DFT results

Within rev-vdW-DF2, monoclinic ordered CdSe$_{0.875}$Te$_{0.125}$ (C2/m, No. 12) (remark: doubtful: it includes the strain energy of another functional's geometry) is found to have a formation energy of -0.45 eV/atom. Within DFT (LDA), trigonal CoBr$_{2}$ (cobalt bromide) (P$\bar{3}$m1, No. 164) (↑↓↑↓ spin stacking of (10$\bar{1}$1) planes) (remark: doubtful) is found to have an energy relative to the ferromagnetic start of -106.8 meV per Co atom. Within DFT-r2SCAN, tetragonal ordered Sc$_{0.4}$In$_{0.2}$Al$_{0.4}$N (I4/mmm, No. 139) (ε_[001] = -2%, uniaxial) is found to have a hole mass (harmonic mean over directions) of 0.398 m_e. tetragonal TaO$_{2}$F (P4/mmm, No. 123) (+1.5% strain along [110], no Poisson relaxation) was studied in SCAN, where its calculated smallest direct gap equals 2.747 eV. Measurements on unstrained TaO2F (perovskite-type with empty A site, Pm-3m) find a band gap of 4.1 eV (powder, diffuse reflectance). Within SevenNet-l3i5 (machine-learned potential), monoclinic ordered Sn$_{0.5}$Si$_{0.5}$O$_{2}$ (C2, No. 5) is found to have a volume of 18.5 Å³/atom. 2H-WSe$_{2}$ (P6$_{3}$/mmc, No. 194) (ε_[0001] = -4.5%, uniaxial) was studied in PET-OMat-S+D3(BJ) (machine-learned potential), where its energy relative to the unstrained cell equals 9.697 meV/atom and its uniaxial stress, positive in tension equals -3.897 GPa. Within r2SCAN+D3(BJ), YOs4Sb12 (Im-3) (remark: doubtful) is found to have a density of states within about 0.4 eV of the Fermi level of 0.313 states/eV per atom. Within DFT-r2SCAN, orthorhombic ordered Cd$_{0.5}$Zn$_{0.5}$Ge$_{2}$O$_{5}$ (Amm2, No. 38) (lattice fixed to that of CdZnSn$_{4}$O$_{10}$) is found to have a mean distance to the nearest neighbour of 2.010 Å and a mean distance from the Ge site to its 6 nearest neighbours of 2.052 Å. cubic intermetallic PtBi (Pm$\bar{3}$m, No. 221) was studied in DFT (LDA), where its density of states within about 0.2 eV of the Fermi level equals 0.423 states/eV per atom. Within DFT-PBEsol, orthorhombic ordered Sn$_{0.5}$Ge$_{0.5}$O$_{2}$ (Cmmm, No. 65) is found to have an elastic Debye temperature of 602.0 K. Within MEAM (force field), Mn2Fe3 (Fmmm) (+2.4% uniaxial strain along [010], other dimensions held) is found to have an energy relative to the unstrained cell of 5.606 meV/atom and a uniaxial stress, positive in tension of 6.082 GPa. Within DFT-PBEsol, rhombohedral ordered LiTa$_{0.5}$Nb$_{0.5}$O$_{3}$ (R3, No. 146) is found to have a hole mass (harmonic mean over directions) of 1.843 m_e. Within GW (G0W0@PBE), Y2HfTiO7 (Cm) (-2% biaxial strain in the (010) plane) is found to have a calculated band gap of 5.99 eV. Within LAK, α-Al$_{2}$O$_{3}$ (R$\bar{3}$c, No. 167) ((0001) in-plane biaxial strain of -3.6%) is found to have a hole mass (harmonic mean over directions) of 1.191 m_e. trigonal ordered Sn$_{1.5}$Ge$_{0.5}$C (P3m1, No. 156) was studied in DFT-r2SCAN, where its density of states within about 0.4 eV of the Fermi level equals 0.140 states/eV per atom. Within optB88-vdW, tetragonal intermetallic RuCuAl$_{4}$ (I422, No. 97) (ε_[110] = +0.5%, uniaxial) is found to have a density of states within about 0.2 eV of the Fermi level of 0.517 states/eV per atom, an energy relative to the unstrained cell of 0.202 meV/atom and a uniaxial stress, positive in tension of 0.729 GPa. Within r2SCAN+D3(BJ), trigonal ordered ZnS$_{0.75}$Te$_{0.25}$ (P3m1, No. 156) is found to have a lowest optical phonon at the zone centre (negative if imaginary) of 41.01 cm⁻¹. Na2TaNbO6 (R3) (+1.5% biaxial strain in the (0001) plane) was studied in DFT-PBE, where its lowest optical phonon at the zone centre (negative if imaginary) equals 134.8 cm⁻¹. orthorhombic Ca$_{2}$OCl$_{2}$ (Cmmm, No. 65) was studied in DFT-PBEsol, where its volume equals 20.2 Å³/atom. K2ZrWO6 (P4/mmm) (-2.4% biaxial strain in the (100) plane) was studied in DFT-PBEsol, where its density of states within about 0.2 eV of the Fermi level equals 0.107 states/eV per atom, its energy relative to the unstrained cell equals 21.65 meV/atom and its mean in-plane stress, positive in tension equals -11.18 GPa. KLiTa2O6 (Pmm2) was studied in DFT-PBEsol, where its electron effective mass equals 0.47 m_e. Ge3C (P63mc) was studied in PET-OMat-S (machine-learned potential), where its elastic constant C44 equals 46.35 GPa, its Poisson's ratio (Hill average) equals 0.266, its Vickers hardness (empirical estimate) equals 6.797 GPa, its longitudinal speed of sound in a polycrystal equals 5.105 km/s, its transverse speed of sound in a polycrystal equals 2.882 km/s and its elastic Debye temperature equals 366.8 K. Within DFT-PBEsol, CsAg3S2 (C2/m) is found to have a volume of 23.1 Å³/atom. In experiments on it, the volume is 24.09 Å³/atom (diffraction). monoclinic CdSnO$_{3}$ (cadmium tin oxide) (C2/m, No. 12) (ε_[010] = -2.4%, uniaxial) was studied in DFT-r2SCAN, where its lattice constant a equals 12.10 Å, its lattice constant b equals 3.178 Å, its lattice constant c equals 7.373 Å, its density equals 6.829 g/cm³, its mean distance to the nearest neighbour equals 2.057 Å and its shortest distance from Sn to its first shell of neighbours equals 1.989 Å. Experimentally, unstrained CdSnO3 (perovskite type, Pnma) has a density of 7.615 g/cm³ (X-ray cell volume).